Calculated properties

When magnesia (P4_2/mnm) (uniaxial strain ε = -0.5% along [110]) is calculated with DFT (r2SCAN) (remark: doubtful: differences from other cells or methods may come from unequal k-meshes, smearings or other settings; without LO-TO splitting), the highest-frequency Γ mode without LO–TO splitting is 635 cm^-1. In the lab, unstrained MgO (rocksalt, Fm-3m) shows a highest zone-centre phonon of 396 cm⁻¹ (single crystal, 300 K, infrared spectroscopic ellipsometry). We ran DFT (PBEsol) on V2Ir3Sn (P4/mmm) (remark: without LO-TO splitting) and found that its highest-frequency Γ mode without LO–TO splitting is 309 cm^-1. We ran SevenNet-0 (machine-learned potential) on Cs2RbCdF6 (C2/m) (remark: without LO-TO splitting) and found that its highest-frequency Γ mode without LO–TO splitting is 337 cm^-1. When ScGaN2 (Cm) is calculated with hybrid DFT (HSE06) (remark: without LO-TO splitting), the highest-frequency Γ mode without LO–TO splitting is 713 cm^-1. We ran vdW-DF-cx on Ta2WMo (Fm-3m) (remark: without LO-TO splitting) and found that its highest-frequency Γ mode without LO–TO splitting is 222 cm^-1. When CO2 (P42/mnm) (at 4 GPa) is calculated with PET-MAD-S 1.6+D3(BJ) (machine-learned potential) (remark: without LO-TO splitting), the highest-frequency Γ mode without LO–TO splitting is 2309 cm^-1. When CO2 (alpha-CO2 (cubic), Pa-3) is measured, the highest zone-centre phonon is 2344 cm⁻¹ (film, 65 K, infrared transmission spectroscopy). When Ba2TaSnO6 (P4/mmm) is calculated with MACE-MPA-0 (machine-learned potential) (remark: without LO-TO splitting), the highest-frequency Γ mode without LO–TO splitting is 553 cm^-1. We ran DFT-LDA on tellurantimony (antimony tritelluride) ([11-20], [0001] shear strain component = +3.6%) (remark: without LO-TO splitting) and found that its highest-frequency Γ mode without LO–TO splitting is 169 cm^-1. Experimentally, unstrained Sb2Te3 (rhombohedral, R-3m) has a highest zone-centre phonon of 165 cm⁻¹ (Raman spectroscopy). When hexagonal-diamond Ge (P63/mmc) (+1.5% shear strain between [0001] and [11-20]) is calculated with BEEF-vdW (remark: without LO-TO splitting), the highest-frequency Γ mode without LO–TO splitting is 277 cm^-1. When unstrained Ge (4-layer polytype, P63/mmc) is measured, the highest zone-centre phonon is 299 cm⁻¹ (powder, Raman). We ran hybrid DFT (HSE06) on Sc3Te2Se (P-3m1) (uniaxial strain ε = -1.5% along [0001]) (remark: without LO-TO splitting) and found that its highest-frequency Γ mode without LO–TO splitting is 248 cm^-1. We ran DFT-LDA on Sr4ZnIn (P4/mmm) (+2.4% uniaxial strain along [001]) (remark: without LO-TO splitting) and found that its highest-frequency Γ mode without LO–TO splitting is 137 cm^-1. When Cs2SnCd2Te4 (C2/m) (same cell size and shape as Rb2SnCd2Te4) is calculated with DFT (r2SCAN) (remark: without LO-TO splitting), the highest-frequency Γ mode without LO–TO splitting is 166 cm^-1. When HgZnTe2 (P-4m2) (+3% biaxial strain in the (001) plane) is calculated with DFT (PBEsol) (remark: without LO-TO splitting), the highest-frequency Γ mode without LO–TO splitting is 164 cm^-1. We ran DFT (PBEsol) on InGaAl2P4 (P-42m) (uniaxially strained by +2.4% along [001], zero transverse strain) (remark: without LO-TO splitting) and found that its highest-frequency Γ mode without LO–TO splitting is 409 cm^-1. We ran DFT (r2SCAN) on Ag2ZrF6 (P-31m) (remark: without LO-TO splitting) and found that its highest-frequency Γ mode without LO–TO splitting is 583 cm^-1. We ran HSE06+D3 on BiTeF (P3m1) (remark: without LO-TO splitting) and found that its highest-frequency Γ mode without LO–TO splitting is 173 cm^-1.